Calculated properties

We ran GGA-PBEsol on Rh2PdAl3 (P4/mmm) and found that its calculated band gap is 0.00 eV.

When LiAlTe2 (P3m1) is calculated with WC, the calculated band gap is 0.57 eV.

When orthorhombic ordered Ga0.2In0.8P0.4As0.6 (Imm2, orthorhombic) (+3% biaxial strain in the (001) plane) is calculated with HISS, the calculated band gap is 1.00 eV.

When monoclinic Fe2MgO3 (C2/m, monoclinic) (at 3 GPa) is calculated with HSE (remark: not the ground state; doubtful), the calculated band gap is 2.76 eV.

We ran GGA-PBEsol on rhombohedral Ba2O9SrW2 (R-3m, rhombohedral) (remark: doubtful) and found that its hole mass (harmonic mean over directions) is 1.549 m_e.

We ran GGA-PBEsol on rhombohedral ordered AlP0.25As0.75 (R3m, rhombohedral) (at 4 GPa) (remark: without LO-TO splitting) and found that its top optical phonon is 455 cm-1.

We ran HSE on orthorhombic BaMgSe2 (Cmcm, orthorhombic) (on the lattice of BaMgS2) and found that its calculated band gap is 2.57 eV.

When tetragonal Cl2Fe2OS2Sr2 (I4/mmm, tetragonal) is calculated with r²SCAN, the calculated band gap is 0.00 eV.

We ran HISS on tetragonal CuNbNi2 (P4/mmm, tetragonal) and found that its volume is 12.6 Å³/atom.

When tetragonal AsNa2Se4Tl (I-42m, tetragonal) is calculated with r²SCAN (remark: doubtful), the hole mass (harmonic mean over directions) is 0.821 m_e.

When tetragonal LiLuOS (P4/nmm, tetragonal) is calculated with HSE, the calculated smallest direct gap is 3.956 eV.

We ran EAM (force field) on hexagonal AgTi3 (P6_3/mmc, hexagonal) and found that its volume is 18.0 Å³/atom. When AgTi3 (P4/mmm) is measured, the volume is 17.31 Å³/atom (diffraction).

When orthorhombic AsBeGeP (I2_12_12_1, orthorhombic) is calculated with PET-OMat-S (machine-learned potential), the lowest optical phonon at the zone centre (negative if imaginary) is 112.6 cm⁻¹, the mean lattice thermal conductivity at 300 K is 37.04 W/(m K) and the mean lattice thermal conductivity at 300 K with a single isotope of each element is 40.76 W/(m K).

We ran r²SCAN on cubic MoRuV2 (Fm-3m, cubic) and found that its lowest optical phonon at the zone centre (negative if imaginary) is 197.6 cm⁻¹, its electron-phonon coupling constant λ is 0.262 and its electrons' mean free path at 300 K is 14.59 nm.

When orthorhombic ordered Mg0.5Cd0.5HfO3 (Amm2, orthorhombic) is calculated with r²SCAN, the calculated band gap is 3.94 eV.

We ran PET-MAD-S 1.6 (machine-learned potential) on orthorhombic ordered Ti2BiSb2.5As0.5 (Amm2, orthorhombic) and found that its transverse speed of sound in a polycrystal is 2.118 km/s and its elastic Debye temperature is 251.7 K.

When trigonal Cd4Se5TeZn2 (P3m1, trigonal) (at 2 GPa) is calculated with PET-OMat-S (machine-learned potential) (remark: without LO-TO splitting), the top optical phonon is 217 cm-1.

We ran HSE on tetragonal Hf2NTiV (P4/mmm, tetragonal) and found that its density of states within about 0.2 eV of the Fermi level is 0.504 states/eV per atom.

When 3R-MoSSe (R3m, rhombohedral) is calculated with GFN1-xTB (tight binding) (remark: doubtful: it relaxed to a cell whose proportions differ from the given one's by over 8%), the volume is 18.8 Å³/atom.

When monoclinic ordered Ba2ZnAs0.5P1.5 (Cm, monoclinic) is calculated with PET-MAD-S 1.6+D3(BJ) (machine-learned potential), the transverse speed of sound in a polycrystal is 2.005 km/s and the elastic Debye temperature is 219.3 K.

We ran OFR2 on monoclinic Cl4In2RbTl (P2/m, monoclinic) (+3.6% biaxial strain in the (010) plane, other dimensions held) and found that its energy relative to the unstrained cell is 9.262 meV/atom and its mean in-plane stress, positive in tension is 1.520 GPa.

We ran r²SCAN on tetragonal ordered Mg0.25Cd0.5Hg0.25Se (I-42m, tetragonal) and found that its mean electron mass is 0.11 m_e.

We ran GGA-PBEsol on orthorhombic HfN2Ti2 (Immm, orthorhombic) (at 2.5 GPa) and found that its lowest optical phonon at the zone centre (negative if imaginary) is 160.5 cm⁻¹.

When monoclinic CoS4Sb (C2/m, monoclinic) (on the lattice of CoAsS4) is calculated with r2SCAN+rVV10, the mean distance to the nearest neighbour is 2.290 Å and the mean distance from the Sb site to its 6 nearest neighbours is 2.463 Å.